KTaO3 (Pm-3m), -2% biaxial strain in the (110) plane
functional: DFT (r2SCAN)
remark: doubtful
hole conductivity effective mass (directional harmonic mean): 1.446 m_0

tetragonal Al2 Ge1 S1 (I-42d), at p = 2 GPa
functional: hybrid DFT (HSE06)
computed Eg: 1.73 eV

tetragonal As3 In5 P2 (I-4m2), under biaxial strain of -0.8% in the (110) plane
functional: DFT (PBEsol)
cell volume per atom: 26.9 A^3/atom

monoclinic Br1 Ga2 I1 (C2/m), under biaxial strain of -0.8% in the (001) plane
functional: PET-MAD-S 1.6+D3(BJ) (machine-learned potential)
cell volume per atom: 33.7 A^3/atom

orthorhombic Co4 Ge2 Nb3 Si2 (Immm)
functional: hybrid DFT (HSE06)
enthalpy of formation: -0.38 eV per atom

tetragonal Al1 Au5 (P4/mmm)
functional: DFT (PBEsol)
enthalpy of formation: -0.16 eV per atom

In6N4PAs (P3m1), -1% biaxial strain in the (0001) plane
functional: hybrid DFT (HSE06)
computed Eg: 0.00 eV

hexagonal Cl2 Cs1 Hg1 N1 O3 (P6_3/mmc)
functional: DFT (r2SCAN)
electron band mass: 1.07 m_0

C8H6S2 (P21/c)
functional: r2SCAN+D3(BJ)
remark: doubtful
hole conductivity effective mass (directional harmonic mean): 4.020 m_0

monoclinic Ge1 Ni2 Si1 (P2_1/m), under biaxial strain of +2% in the (001) plane
functional: WC
cell volume per atom: 12.8 A^3/atom

monoclinic Cs2 In1 Sb1 (P2_1/m), [010] axis strained uniaxially by +0.5%
functional: revTPSS
hole conductivity effective mass (directional harmonic mean): 1.244 m_0

orthorhombic As1 N1 O1 (I2_12_12_1), constrained to the PNO lattice
functional: SevenNet-l3i5 (machine-learned potential)
VRH shear modulus G: 18.92 GPa
isotropic Young's modulus in the Voigt–Reuss–Hill (VRH) scheme: 52.36 GPa
ν (Hill average): 0.384
polycrystalline longitudinal sound velocity: 4.726 km s⁻¹
polycrystalline transverse sound velocity: 2.052 km s⁻¹
elastic Debye temperature θD: 294.0 K

hexagonal Ag1 Co7 (P-6m2)
functional: DFT (r2SCAN)
net magnetization: 1.55 μB/atom

trigonal C2 Ta1 Zr3 (P-3m1)
functional: HSEsol+SOC
electronic density of states near the Fermi level (within about 0.4 eV): 0.535 states/eV per atom

tetragonal indium mononitride (P4_2/mnm), under biaxial strain of -1.5% in the (001) plane
functional: B3PW91
computed Eg: 1.14 eV
experiment: unstrained InN (P63mc): band gap 0.7 eV (approximate)

rhombohedral Cl6 Os1 Tl1 (R-3m)
functional: DFT (r2SCAN)
remark: doubtful: it includes the strain energy of another functional's geometry
enthalpy of formation: -0.81 eV per atom

ZrRu3N4 (Cmmm)
functional: DFT (r2SCAN)
electronic density of states near the Fermi level (within about 0.2 eV): 0.868 states/eV per atom

monoclinic thiocarbamide (P2_1/c), at p = 8 GPa
functional: HISS
computed Eg^dir: 5.488 eV

orthorhombic Ag3 Al6 Au5 (Amm2), at p = 10 GPa
functional: DFT (PBEsol)
cell volume per atom: 15.1 A^3/atom

cubic Ti2 U1 (Fd-3m)
functional: HSE03
electronic density of states near the Fermi level (within about 0.2 eV): 1.344 states/eV per atom

Ta4CrMn3 (P4/mmm)
functional: PET-OMat-S (machine-learned potential)
VRH shear modulus G: 99.22 GPa
isotropic Young's modulus in the Voigt–Reuss–Hill (VRH) scheme: 259.6 GPa
second-order elastic constant C11: 412.2 GPa
second-order elastic constant C12: 134.1 GPa
second-order elastic constant C13: 132.4 GPa
second-order elastic constant C33: 409.7 GPa

In2Ga3Al3As8 (P3m1), P3m1 order with 30% unlike pairs
functional: HSE12s
computed Eg^dir: 1.015 eV

orthorhombic As4 Ba3 Bi1 (Immm), [001] axis strained uniaxially by +1.5%
functional: hybrid DFT (HSE06)
remark: doubtful
electronic density of states near the Fermi level (within about 0.2 eV): 0.204 states/eV per atom

tetragonal Al1 Mn2 Sn1 (P4/mmm)
functional: MACE-MPA-0 (machine-learned potential)
enthalpy of formation: 0.00 eV per atom

rhombohedral In3 O6 Sc1 (R-3)
functional: DFT (PBEsol)
electron band mass: 0.25 m_0

Sc4N2Te3 (Pnma), +3% uniaxial strain along [100]
functional: hybrid DFT (HSE06)
unit-cell parameter a: 7.025 Å
lattice constant b: 11.14 Å
lattice constant c: 10.50 Å
D_calc: 4.773 g/cm³
mean nearest-neighbor separation: 2.335 Å
distance from scandium to the closest atom in its first coordination shell: 2.018 Å

C11H8BrN3O (P-1), at 2 GPa
functional: r2SCAN+D3(BJ)
cell volume per atom: 9.4 A^3/atom
experiment: C11H8BrN3O (P-1) at ambient pressure: volume 10.68 Å³/atom (120 K, diffraction)

orthorhombic Ca4 Mn3 Zn1 (Pmm2)
functional: DFT (PBEsol)
electronic density of states near the Fermi level (within about 0.2 eV): 0.977 states/eV per atom
degree of spin polarisation around EF: -49.88 %
maximum site-projected spin moment: 3.521 μ_B

triclinic C10H6Cl2N2O4 (P-1), under biaxial strain of +2% in the (001) plane
functional: HSE06+D3(BJ)
remark: doubtful: the cell isn't fully relaxed
computed Eg: 2.46 eV

tetragonal Ag4 Al1 Sb2 Sn1 (P-4m2)
functional: PET-MAD-S 1.6 (machine-learned potential)
remark: without LO-TO splitting
highest optical phonon frequency at Γ: 228 1/cm

tetragonal Al1 Ba1 F1 O4 Sr2 (I4/mcm)
functional: hybrid DFT (HSE06)
electron band mass: 0.38 m_0

cubic Au1 Hf3 N1 (Pm-3m), under biaxial strain of -1% in the (110) plane
functional: DFT (PBEsol)
cell volume per atom: 16.3 A^3/atom